CsMgF3 (space group Pm-3m) by r2SCAN+D3(BJ) → theoretical energy band gap 8.06 eV
rhombohedral RbO3Br (space group R3m) by PET-OMAD-S (machine-learned potential) → average volume per atom 17.8 Å3/atom
fluorite-type cobalt disilicide, under 4 GPa pressure by DFT (r2SCAN) → average volume per atom 12.3 Å3/atom; vs observed: CoSi2 (Fm-3m) at ambient pressure: volume 12.87 Å³/atom (diffraction)
zinc telluride, +1% (111) biaxial strain by DFT-PBEsol → theoretical energy band gap 1.13 eV; vs observed: unstrained ZnTe (cubic, F-43m): band gap 2.25 eV (300 K)